Calculated properties

Task: estimate the r2SCAN+rVV10 result for a neutral vacant Bi site in Cs2LiBi (Cmcm) (periodic cell with 32 atoms).
Answer: largest spin moment on one atom 0.067 μB

Q: What does r2SCAN+rVV10 give for a sheet of MnSnS4 (P2/m) (1 layer)?
A: The largest spin moment on one atom is 3.268 μB.

Task: estimate the WC result for a neutral Cu-on-Se antisite in Sr2Cu2SSeF2 (P4mm) (32-atom cell).
Answer: largest spin moment on one atom 0.215 μB

Task: estimate the r2SCAN result for As incorporated on the S sublattice (site 4 of 4) in RbSbS2 (P-1) (substituted fraction x = 1/16) (remark: doubtful: the result may have an error that comes from the set-up or the analysis).
Answer: largest spin moment on one atom 0.418 μB

Q: What does r2SCAN give for A-site-ordered perovskite YMn3Al4O12 (remark: not the ground state)?
A: The largest spin moment on one atom is 3.769 μB.

Q: What does EV93 give for hexagonal perovskite cesium trichlorovanadate(II) (remark: not the ground state)?
A: The largest spin moment on one atom is 2.647 μB.
In the lab, it shows an ordered moment of 1.97 μB (for V, neutron diffraction).

Q: What does PBEsol give for the (110) face of MnFe2CoPt2 (P4mm) (5.6-Å-thick slab) (remark: doubtful)?
A: The largest spin moment on one atom is 3.475 μB.

Q: What does r2SCAN give for the (101) face of MnFe2F8 (I-42m) (8.7-Å-thick slab) (remark: not the ground state)?
A: The largest spin moment on one atom is 4.361 μB.

Task: estimate the r2SCAN result for PuOCl (plutonium oxide chloride) (P4/nmm).
Answer: largest spin moment on one atom 4.401 μB

Q: What does N12 give for S substituting for Cl (site 2 of 2) in Rb4AuICl2 (P2/m) (1 in 8) (remark: doubtful: differences from other cells or methods may come from unequal k-meshes, smearings or other settings)?
A: The largest spin moment on one atom is 0.510 μB.

Q: What does HSE06 give for the (11-20) surface of Co3PdNi2 (P3m1) (3.8 Å film)?
A: The largest spin moment on one atom is 2.323 μB.

Q: What does r2SCAN give for the (100) surface of BaLaNiRuO6 (I-4) (11.1 Å film)?
A: The largest spin moment on one atom is 1.762 μB.

Task: estimate the r2SCAN+D3(BJ) result for the (111) face of Rb2ReCl6 (Fm-3m) (23.0-Å-thick slab) (remark: not the ground state).
Answer: largest spin moment on one atom 2.056 μB

Q: What does HSE06 give for the (110) face of Ag2PdCoF6 (P-1) (12.8-Å-thick slab)?
A: The largest spin moment on one atom is 3.260 μB.

Q: What does PBEsol+U give for TiMnO4 (P2/c) (remark: not the ground state)?
A: The largest spin moment on one atom is 2.999 μB.

Q: What does r2SCAN give for the (11-20) surface of NiGeO3 (R-3) (7.4 Å film)?
A: The largest spin moment on one atom is 1.679 μB.

Q: What does r2SCAN give for SrRuFeO6 (P312)?
A: The largest spin moment on one atom is 2.494 μB.

Q: What does r2SCAN give for Ru incorporated on the Ti sublattice in β-aluminium titanate (25% Ru-doped) (remark: doubtful: two programs disagree under PBEsol)?
A: The largest spin moment on one atom is 1.237 μB.

Task: estimate the TASK result for EuCl2 (europium dichloride) (Pnma).
Answer: largest spin moment on one atom 6.630 μB

Task: estimate the PBEsol result for ScCo (Pm-3m).
Answer: largest spin moment on one atom 0.000 μB

Task: estimate the LDA result for the (100) face of YFeF6 (C2/m) (5.2-Å-thick slab).
Answer: largest spin moment on one atom 4.202 μB

Task: estimate the WC result for an ultrathin sheet of HfTi2Te6 (remark: doubtful).
Answer: largest spin moment on one atom 0.034 μB

Task: estimate the HSE06 result for the (100) face of Cu2MnSiS4 (I-42m) (7.9-Å-thick slab).
Answer: largest spin moment on one atom 4.332 μB

Task: estimate the vdW-DF2 result for the (001) face of CrBr2 (chromium dibromide) (P42/mnm) (3.7-Å-thick slab).
Answer: largest spin moment on one atom 3.660 μB

Task: estimate the r2SCAN+rVV10 result for a neutral vacant Cl site in caesium silver iron chloride double perovskite (periodic cell with 40 atoms) (remark: not the ground state; doubtful: the run may have ended in a false, metastable or unconverged electronic or spin state).
Answer: largest spin moment on one atom 3.995 μB

Task: estimate the r2SCAN result for Ba2MnB2O6 (C2/m) (remark: not the ground state).
Answer: largest spin moment on one atom 4.412 μB

Q: What does PBEsol give for the (100) face of UPb2 (Cmmm) (4.5-Å-thick slab) (remark: doubtful: the result may have an error that comes from the set-up or the analysis)?
A: The largest spin moment on one atom is 1.186 μB.

Task: estimate the HSE06+D3 result for PbMnBr4 (P2/m).
Answer: largest spin moment on one atom 4.580 μB

Task: estimate the r2SCAN result for the (001) face of NaCl-type neptunium monoselenide (11.4-Å-thick slab).
Answer: largest spin moment on one atom 3.896 μB

Q: What does AM05+U give for M-type gadolinium orthotantalate?
A: The largest spin moment on one atom is 6.861 μB.

Q: What does LDA+U give for the (110) face of Rb2CuCl2Br2 (Cmce) (9.8-Å-thick slab)?
A: The largest spin moment on one atom is 0.472 μB.

Task: estimate the PBEsol+SOC result for MnBeSe2 (P-4m2).
Answer: largest spin moment on one atom 4.269 μB and largest orbital moment on one atom, in size 0.008 μB